When ordered NbW0.75Mo0.25 [Pm] is calculated with DFT-r2SCAN, the volume is 17 Å³ per atom.
When InGaAlP3 [C222_1] is calculated with DFT-PBEsol, the volume is 22 Å³ per atom.
We ran DFT-PBE on YNi2B2C [I4/mmm] (-2% biaxial strain in the (001) plane) and found that its volume is 11 Å³ per atom.
When Mn2O3 (manganese sesquioxide) [R-3c] (spins alternating (10-10) planes) is calculated with DFT-PBEsol, the volume is 10 Å³ per atom. In the lab, Mn2O3 (Ia-3) shows a volume of 10.44 Å³/atom (diffraction).
When InP (indium(III) phosphide) is calculated with DFT-PBE, the volume is 26 Å³ per atom. Measurements on it find a volume of 25.27 Å³/atom (diffraction).
When AlGaNAs [P1] (Cm order with 67% unlike pairs) is calculated with DFT-r2SCAN, the volume is 16 Å³ per atom.
When Al2GaAs3 [Imm2] is calculated with DFT-PBE, the volume is 24 Å³ per atom.
We ran rev-vdW-DF2 on HfZrNbN3 [Imm2] (-0.8% biaxial strain in the (001) plane) and found that its volume is 11 Å³ per atom.
We ran DFT-PBE on BaSrPd4As4 [C2/m] and found that its volume is 21 Å³ per atom.
When ZnS (zinc sulphide) [R3m] is calculated with Stillinger-Weber (force field), the volume is 20 Å³ per atom. Measurements on ZnS (4-layer polytype, P63mc) find a volume of 19.81 Å³/atom (diffraction).
When Ag2In2Sn [Cm] is calculated with DFT-PBEsol, the volume is 21 Å³ per atom.
When ordered Zr0.8Ti0.2N [C2/m] is calculated with DFT-PBE, the volume is 12 Å³ per atom.
We ran DFT-r2SCAN on Ga3In2N5 [R-3m] and found that its volume is 11 Å³ per atom.
When ordered Hf0.5Ti0.5SeTe [P3m1] is calculated with r2SCAN+rVV10, the volume is 27 Å³ per atom.
We ran PET-OMAD-S+D3(BJ) (machine-learned potential) on alpha-quartz silicon dioxide (at 5 GPa) and found that its volume is 11 Å³ per atom. In the lab, SiO2 (P3221) at ambient pressure shows a volume of 12.57 Å³/atom (diffraction).
We ran PBE+rVV10L on WC-type niobium mononitride and found that its volume is 11 Å³ per atom. As measured, NbN (P-6m2) has a volume of 10.44 Å³/atom (diffraction).